[SevenNet-0 (machine-learned potential)] La2Pt2GaAs (space group Imm2): volume = 23.1 Å³/atom
[DFT (PBE)] MnCo4Ni3 (space group P-4m2), -1% uniaxial strain parallel to [001]: volume = 11.1 Å³/atom
[SevenNet-0 (machine-learned potential)] RuMo4 (space group I4/mmm), under 4.5 GPa pressure (remark: doubtful: it relaxed to a cell whose proportions differ from the given one's by over 8%): volume = 15.4 Å³/atom
[DFT (PBEsol)] ilmenite CdTiO3 (space group R-3): volume = 11.8 Å³/atom; vs experiment: volume 11.85 Å³/atom (diffraction)
[SevenNet-0 (machine-learned potential)] MgZn3O4 (space group Pmc2_1), Pmc21-ordered, unlike-pair fraction 42%: volume = 12.4 Å³/atom
[MACE-MPA-0+D3(BJ) (machine-learned potential)] Ga8Se7S (space group Cm): volume = 24.2 Å³/atom
[DFT (PBE)] Fe2PtNiB2 (space group Fmm2): volume = 10.0 Å³/atom
[MACE-MPA-0 (machine-learned potential)] Na2TiO3 (space group Immm): volume = 11.0 Å³/atom
[vdW-DF] Pb4SSe3 (space group P4/mmm): volume = 31.7 Å³/atom
[DFT (PBE)] AlB2-type niobium diboride (space group P6/mmm): volume = 9.3 Å³/atom
[DFT (PBEsol)] Ca2NbSnO6 (space group I4/m): volume = 12.8 Å³/atom
[DFT (PBE)] NaTiO3 (space group P4mm): volume = 13.6 Å³/atom
[DFT (r2SCAN)] W3MoO12 (space group Cm): volume = 14.0 Å³/atom
[SCAN] ZnTaO3 (space group Pm-3m): volume = 12.3 Å³/atom
[rev-vdW-DF2] 1T'-tantalum ditelluride, under biaxial strain of -1.5% in the (001) plane: volume = 25.7 Å³/atom; vs experiment: unstrained TaTe2 (C2/m): volume 26.32 Å³/atom (diffraction)
[DFT (PBE)] CdHgSTe (space group Pmm2), under biaxial strain of +2% in the (001) plane: volume = 31.7 Å³/atom
[DFT-LDA] SnSi4Ge5 (space group I-4), +1.6% uniaxial strain parallel to [001]: volume = 21.9 Å³/atom
[DFT (PBE)] CaSrTi2O6 (space group P4/mmm): volume = 12.0 Å³/atom
[MS2] TiWCN (space group R3m), under 12 GPa pressure: volume = 9.7 Å³/atom
[DFT (PBE)] Ho3Co2Si3 (space group Cmcm): volume = 17.9 Å³/atom
[DFT (r2SCAN)] TiWO5 (space group Pmn2_1): volume = 13.2 Å³/atom
[DFT (PBEsol)] kesterite-type copper zinc tin sulfide, -1.5% uniaxial strain parallel to [001]: volume = 19.4 Å³/atom; vs experiment: unstrained Cu2ZnSnS4 (I-4): volume 20.02 Å³/atom (293 K, diffraction)
[rev-vdW-DF2] ZrWS2 (space group Pmm2): volume = 16.0 Å³/atom
[DFT (PBEsol)] cubic BZO (space group Pm-3m): volume = 14.6 Å³/atom; vs experiment: volume 14.73 Å³/atom (diffraction)
[SevenNet-l3i5 (machine-learned potential)] SnGeSi4O12 (space group C2): volume = 14.2 Å³/atom
[PET-MAD-S 1.6 (machine-learned potential)] SnSi3C4 (space group P3m1), under biaxial strain of +0.75% in the (0001) plane: volume = 11.9 Å³/atom
[DFT (PBE)] HfTi2C3 (space group C2/m): volume = 11.1 Å³/atom
[PBE+D3(BJ)] BiSbSe2Te (space group R3m), +2% uniaxial strain along [1-100]: volume = 29.0 Å³/atom
[DFT (PBEsol)] NiAs-type RhBi: volume = 20.6 Å³/atom; vs experiment: volume 20.55 Å³/atom (diffraction)
[DFT (r2SCAN)] Nb2FeCo3 (space group P63/mmc): volume = 13.2 Å³/atom
[PET-MAD-S 1.6 (machine-learned potential)] CsCu2Cl3 (space group Cmcm) (remark: doubtful: it relaxed to a cell whose proportions differ from the given one's by over 8%): volume = 25.8 Å³/atom; vs experiment: volume 26.32 Å³/atom (diffraction)
[RPBE] Mg3ZnS4 (space group Pm-3m): volume = 18.0 Å³/atom